Formula & Symmetry & System & Method & Remark & Result & measured \\
\hline
monoclinic CaSrP2Se6 & P21, No. 4 & - & HSEsol & - & V/N 25.3 A^3/atom & - \\
tetragonal lanthanum oxide fluoride & - & - & r2SCAN+rVV10 & - & computed minimum direct band gap 4.91 eV & - \\
GaSe5SCl3 & Cm & - & rev-vdW-DF2 & - & net magnetic moment μ 0.00 μ_B/atom & - \\
tetragonal zinc gallium tin arsenide ZnGa2SnAs4 & I-4, No. 82 & - & r²SCAN & - & net magnetic moment μ 0.00 μ_B/atom & - \\
monoclinic lithium iron molybdenum oxide Li7Fe7Mo2O16 & C2/m, No. 12 & - & r2SCAN+U & - & ΔE vs. competing phases 26 meV per atom & - \\
orthorhombic chromium vanadium molybdenum oxide Cr2VMoO8 & Imm2, No. 44 & - & r2SCAN+U & - & largest atom-resolved magnetic moment 2.39 Bohr magnetons; saturation magnetization 0.66 T; energy change from FM to the most stable non-FM ordering 16 meV per magnetic atom & - \\
KTbS2 & R-3m & - & r2SCAN+rVV10 & - & mass per unit volume 4.25 g/cm3; ΔE vs. competing phases -201 meV per atom & - \\
tetragonal strontium dioxide & I4/mmm, No. 139 & start: r²SCAN & GW (G0W0 from r2SCAN) & - & computed band gap E_g 5.92 eV & - \\
rhombohedral sodium copper phosphide Na3Cu3P2 & R-3m, No. 166 & - & HSEsol & - & net magnetic moment μ 0.00 μ_B/atom & - \\
rhombohedral Cr5Ba6SiO16 & R3, No. 146 & - & HSE & - & largest atom-resolved magnetic moment 2.43 Bohr magnetons; saturation magnetization 0.00 T & - \\
tetragonal lutetium manganese boride LuMn2B2 & I4/mmm, No. 139 & - & r²SCAN & - & mass per unit volume 8.70 g/cm3; ΔE vs. competing phases 19 meV per atom; cohesive energy per atom 5.08 eV/atom; D(E_F) 0.40 per eV per atom & - \\
TlSbSe2 & Amm2 & - & HSE & - & computed band gap E_g 0.48 eV & TlSbSe2 (monoclinic, P21): band gap 0.82 eV (single crystal) \\
cotunnite-type cadmium difluoride & - & - & HSE & - & V/N 12.4 A^3/atom & CdF2 (Fm-3m): volume 13.03 Å³/atom (diffraction) \\
triclinic sodium copper gold bromide Na2CuAuBr6 & P1, No. 1 & - & HSE & - & computed band gap E_g 0.99 eV & - \\
tetragonal AlEuBO4 & I-4, No. 82 & - & r²SCAN & - & largest atom-resolved magnetic moment 6.79 Bohr magnetons; saturation magnetization 0.96 T; energy change from FM to the most stable non-FM ordering 1 meV per magnetic atom & - \\
hexagonal NbSeS & P63mc, No. 186 & - & r2SCAN+rVV10 & the magnetic order is undecided & net magnetic moment μ 0.28 μ_B/atom & - \\
tetragonal Cs4SrBi2 intermetallic & P42/mcm, No. 132 & - & HSE & - & computed band gap E_g 0.63 eV & - \\
Cs2GeI2Cl2 & Fmm2 & - & HSEsol & - & net magnetic moment μ 0.00 μ_B/atom & - \\
monoclinic chromium vanadium fluoride CrVF4 & C2/m, No. 12 & - & r2SCAN+rVV10 & - & mass per unit volume 3.97 g/cm3; ΔE vs. competing phases 49 meV per atom; cohesive energy per atom 4.91 eV/atom & - \\
YbHO & F-43m & - & r2SCAN+rVV10 & - & V/N 11.3 A^3/atom & - \\
K2Ti5O8N2 & C2/m & - & r2SCAN+rVV10 & - & shear modulus μ 52 GPa; elastic modulus 131 GPa & - \\
bismoclite (BiOCl) & P4/nmm & - & HSE & - & net magnetic moment μ 0.00 μ_B/atom & - \\
NaMnP & P4/nmm & - & GGA-PBE & - & net magnetic moment μ 0.00 μ_B/atom & - \\
monoclinic Bi3SbF12 & Pm, No. 6 & - & r²SCAN & - & computed minimum direct band gap 4.84 eV & - \\
NbMoFeB2 & Cmmm & - & r²SCAN & - & mass per unit volume 8.10 g/cm3; ΔE vs. competing phases 7 meV per atom; cohesive energy per atom 6.38 eV/atom; D(E_F) 0.39 per eV per atom & - \\
rhombohedral YCdC2O6 & R-3, No. 148 & - & r²SCAN & - & mass per unit volume 3.93 g/cm3; cohesive energy per atom 5.65 eV/atom; D(E_F) 0.251 per eV per atom & - \\
trigonal rhodium ruthenium bromide RhRuBr6 & P-31m, No. 162 & - & r2SCAN+rVV10 & - & largest atom-resolved magnetic moment 0.74 Bohr magnetons; saturation magnetization 0.00 T; energy change from FM to the most stable non-FM ordering -10.2 meV per magnetic atom & - \\
cubic potassium silver oxide K3AgO & Pm-3m, No. 221 & - & r2SCAN+rVV10 & - & E_form -0.64 eV/atom & - \\
NaYVO4 & P-421m & - & HSE & - & V/N 12.0 A^3/atom & - \\
orthorhombic tantalum rhodium silicide Ta3Rh2Si3 & Cmcm, No. 63 & - & GGA-PBE & - & V/N 15.1 A^3/atom & - \\
tetragonal Mn2MgSr2P2O2 & I4/mmm, No. 139 & - & r2SCANh & - & computed minimum direct band gap 1.75 eV; mass per unit volume 4.38 g/cm3 & - \\
InReO4F2 & P1 & - & r2SCAN+rVV10 & - & mass per unit volume 6.39 g/cm3; ΔE vs. competing phases 18 meV per atom; cohesive energy per atom 5.04 eV/atom & - \\